First-principles data

ZrGeO4 (zirconium orthogermanate) (I-4m2, no. 119) by SevenNet-0 (machine-learned potential) => bulk modulus B0 163 GPa; vs measured: ZrGeO4 (I41/a): bulk modulus 238 GPa (high-pressure angle-dispersive powder X-ray diffraction)
Au (Fm-3m) by PET-OMat-S (machine-learned potential) => bulk modulus B0 132 GPa; vs measured: bulk modulus 167 GPa (fcc, 298 K)
GeSc2Te4 (R-3m, no. 166) by DFT-LDA => bulk modulus B0 38 GPa
Rb4GaTaF12 (P-3m1) by GGA-PBEsol => bulk modulus B0 14 GPa
Ag2HfMoO6 (R-3, no. 148) by PET-OMAD-S (machine-learned potential) => bulk modulus B0 182 GPa
NbAgSi2 (P4/nmm, no. 129) by PET-OMAD-S (machine-learned potential) => bulk modulus B0 150 GPa
MgLa2GeO6 (P4/mmm, no. 123) by SevenNet-l3i5 (machine-learned potential) => bulk modulus B0 163 GPa
ZrSe2 (P-3m1) by DFT-LDA => bulk modulus B0 37 GPa
tellurium-I by r2SCAN+D4 => bulk modulus B0 21 GPa; vs measured: bulk modulus 23 GPa (measurement temperature between 1 and 300 K)
NaCl-type strontia by SevenNet-l3i5+D3(BJ) (machine-learned potential) => bulk modulus B0 86 GPa; vs measured: bulk modulus 88 GPa (rocksalt, adiabatic)
GeS (germanium(II) sulfide) (Pnma, no. 62), with the lattice vectors of GeSe by DFT-LDA => bulk modulus B0 15 GPa; vs measured: unstrained GeS (alpha-SnS type, Pnma): bulk modulus 40.7 GPa
LiH (Fm-3m) by GGA-PBEsol => bulk modulus B0 37 GPa; vs measured: bulk modulus 31.95 GPa (single crystal, 298 K, natural Li isotopes, adiabatic)
rutile FeF2 (P42/mnm) by r²SCAN => bulk modulus B0 113 GPa; vs measured: bulk modulus 100 GPa (rutile, single crystal, 298 K, isothermal, K' fixed at 4.65, X-ray diffraction compression)
hcp elemental iron (P63/mmc, no. 194) by PET-OMat-S (machine-learned potential) => bulk modulus B0 206 GPa; vs measured: Fe (Im-3m): bulk modulus 170 GPa (isothermal)
CuGaSSe (Ama2, no. 40) by PET-OMAD-S (machine-learned potential) => bulk modulus B0 72 GPa
CsPbI2Br perovskite (P4/mmm) by GGA-PBEsol => bulk modulus B0 19 GPa